When Zn₂Hg₃STe₄ (Cm, #8) is calculated with Stillinger-Weber (force field), the volume is 29.6 Å³ per atom.
When Nb₃Al₂ (P4/mbm, #127) is calculated with MACE-MPA-0 (machine-learned potential), the volume is 17.2 Å³ per atom.
We ran SevenNet-0 (machine-learned potential) on LaAsO4 (I41/amd) and found that its volume is 15.4 Å³ per atom.
We ran r²SCAN on Pt₂RhZn (Pmm2, #25) and found that its volume is 14.5 Å³ per atom.
When dititanium oxide (P4₂/mnm, #136) is calculated with r²SCAN, the volume is 12.2 Å³ per atom.
When VTi₂SiC₄ (P3m1, #156) is calculated with r²SCAN, the volume is 11.9 Å³ per atom.
We ran MACE-MPA-0 (machine-learned potential) on Pb₂AlNbO₆ (Fm3̄m, #225) and found that its volume is 12.6 Å³ per atom.
When diniobium carbide (P3̄m1, #164) is calculated with DFT-LDA, the volume is 13.6 Å³ per atom.
We ran r²SCAN on Sn₆SiO₈ (F4̄3m, #216) and found that its volume is 18.5 Å³ per atom. In experiments on Sn6SiO8 (P63mc), the volume is 18.77 Å³/atom (diffraction).
When Mo₂W₇ (P3̄m1, #164) is calculated with r²SCAN, the volume is 15.9 Å³ per atom.
We ran GGA-PBEsol on GaAl5P5As (Cm) and found that its volume is 20.8 Å³ per atom.
When Hf₂TiNi (P4mm, #99) is calculated with mBEEF, the volume is 17.1 Å³ per atom.
When Pd2PtSn (P4/mmm) (-3% biaxial strain in the (001) plane) is calculated with rVV10, the volume is 16.6 Å³ per atom.
When Mg₂Cd₂ZnS₅ (Imm2, #44) is calculated with PET-MAD-S 1.6 (machine-learned potential), the volume is 23.0 Å³ per atom.
When TiRh₅ (Cmmm, #65) is calculated with HISS, the volume is 13.6 Å³ per atom.
When FeGa₂Si (P6₃/mmc, #194) (biaxial ε_∥ = -2.4%, (0001) plane) is calculated with vdW-DF3-opt1, the volume is 13.2 Å³ per atom.
When MgHgTe2 (P-4m2) is calculated with DFT-LDA, the volume is 33.0 Å³ per atom.
We ran r²SCAN on RuGa₂Al₆ (P6̄2m, #189) and found that its volume is 15.8 Å³ per atom.
When cinnabar-type mercury selenide (biaxial ε_∥ = +1.5%, (112̄0) plane) is calculated with r2SCAN+D3(BJ), the volume is 26.9 Å³ per atom. In experiments on unstrained HgSe (F-43m), the volume is 27.98 Å³/atom (diffraction).
When Be₂SnPbSb₄ (I4̄, #82) is calculated with PET-OMAD-S (machine-learned potential), the volume is 28.0 Å³ per atom.
We ran r2SCAN+SOC on LaHg₃Si (Fmm2, #42) and found that its volume is 23.3 Å³ per atom.
When TaVMoRu (P4mm, #99) (biaxial ε_∥ = +0.5%, (100) plane) is calculated with PET-MAD-S 1.6 (machine-learned potential), the volume is 15.2 Å³ per atom.
We ran rVV10 on VSeTe (P3m1, #156) and found that its volume is 23.8 Å³ per atom.
We ran optB86b-vdW on BaSrF₂ (R3̄m, #166) (biaxial ε_∥ = +3%, (0001) plane) and found that its volume is 29.0 Å³ per atom.
When GaAl2BSb4 (Pm) is calculated with r2SCAN+SOC, the volume is 26.2 Å³ per atom.
We ran r2SCAN+D3(BJ) on Ba₂AuAs (Fm3̄m, #225) and found that its volume is 31.5 Å³ per atom.
When Si₃GeSn₂ (I4̄m2, #119) is calculated with GGA-PBEsol, the volume is 25.0 Å³ per atom.
When Ta2Nb (I4/mmm) is calculated with GGA-PBEsol, the volume is 17.6 Å³ per atom.
When In₂GaAlN₄ (P4̄2m, #111) (biaxial ε_∥ = -1%, (001) plane) is calculated with GFN1-xTB (tight binding), the volume is 14.6 Å³ per atom.
We ran HSE on BaSrAu4 (C2/m) and found that its volume is 27.4 Å³ per atom.
We ran AM05 on YTi₃ (P6₃/mmc, #194) and found that its volume is 20.0 Å³ per atom.
When H₂AlCl₅ (P1, #1) is calculated with r2SCAN+D3(BJ), the volume is 23.1 Å³ per atom.